DFT results

* rock-salt potassium iodide: HSE06@PBE calculated direct gap Eg,dir 4.739 eV; vs experiment: band gap = 6.3 eV
* SrZnPF(100) surface (space group P4/nmm), 4.0 Å thick: DFT-PBE calculated direct gap Eg,dir 1.278 eV
* Al2NP (space group P3m1), (11-20) surface, 8.7 Å film: r²SCAN+D4 calculated direct gap Eg,dir 1.519 eV
* ZrO₂ (zirconia), (001) surface slab, thickness ≈ 14 Å, Se substituted for the outermost O: HSE06@PBE calculated direct gap Eg,dir 3.009 eV
* chalcopyrite copper gallium sulfide(110) surface, 11.3 Å thick: DFT-PBEsol calculated direct gap Eg,dir 1.276 eV; vs experiment: bulk CuGaS2 (chalcopyrite, I-42d): band gap = 2.4 eV (direct)
* Cd₂As₂O₇ (cadmium pyroarsenate), (110) surface slab, thickness ≈ 11 Å: rev-vdW-DF2 calculated direct gap Eg,dir 2.196 eV
* CdI2-type magnesium iodide: DFT (LDA) calculated direct gap Eg,dir 3.784 eV
* CdHgS₂(100) surface (space group Pca2₁), 7.2 Å thick: r²SCAN+D3(BJ) calculated direct gap Eg,dir 1.666 eV
* β-InGaO₃: DFT-PBEsol calculated direct gap Eg,dir 1.708 eV; vs experiment: band gap = 3.3 eV (β-Ga2O3 type, approximate)
* KO3Cl (space group Pnma), (100) surface, 6.9 Å film: HSE06@PBE calculated direct gap Eg,dir 6.957 eV; vs experiment: bulk KO3Cl (P21/m): band gap = 8.0 eV (reflection and photoemission yield spectra)
* InGaSSe (space group R3m), sheet, 2 layers: r²SCAN+D3(BJ) calculated direct gap Eg,dir 1.675 eV
* ZnTiSb₂ (space group R3m), two-dimensional crystal, number of layers: 3: optB88-vdW (remark: doubtful: the gap is so narrow that the bands may be crossed or inverted) calculated direct gap Eg,dir 0.459 eV
* Hf₃ZrS₄Se₄ (space group Pm), two-dimensional crystal, 1 monolayer: DFT (LDA) calculated direct gap Eg,dir 0.622 eV
* ZrSiO₄ (zirconium silicate) (space group I-4m2), (100) surface, 5.6 Å thick: HSE06@PBE calculated direct gap Eg,dir 5.257 eV
* MgZnSSe(11-20) surface (space group P3m1), 10.1 Å thick: DFT-PBE calculated direct gap Eg,dir 2.428 eV
* zinc-blende aluminum nitride: DFT-HSE06 calculated direct gap Eg,dir 5.548 eV; vs experiment: AlN (F-43m): smallest direct gap = 5.93 eV (film, spectroscopic ellipsometry)
* FeSbAs (space group Pmn2₁): HSEsol (remark: doubtful: the step to a band edge, which was taken from another method's bands, may not hold here) calculated direct gap Eg,dir 1.552 eV
* InGa₂AlSb₄(11-20) surface (space group R3m), 11.0 Å thick: DFT-PBEsol calculated direct gap Eg,dir 0.592 eV
* SnGeSi₄ (space group P3m1): HSE06@PBE calculated direct gap Eg,dir 0.928 eV
* ScGe2SbSe5 (space group P3m1): rev-vdW-DF2 calculated direct gap Eg,dir 0.685 eV
* SiGe₅C₆(10-10) surface (space group P31m), 4.8 Å thick: DFT-HSE06 calculated direct gap Eg,dir 0.889 eV
* wurtzite boron phosphide(10-10) surface, 13.8 Å thick: PBE+D3(BJ) calculated direct gap Eg,dir 1.436 eV; vs experiment: BP (F-43m): smallest direct gap = 4.25 eV (film, photo- and electroreflectance)
* Sn3S2Se4 (space group C2/m), sheet, 1 layer: HSE06@PBE calculated direct gap Eg,dir 1.615 eV
* rutile (titanium dioxide), (001) surface, 7.4 Å thick: DFT-PBEsol calculated direct gap Eg,dir 1.583 eV; vs experiment: bulk TiO2 (rutile, P42/mnm): smallest direct gap = 3.2 eV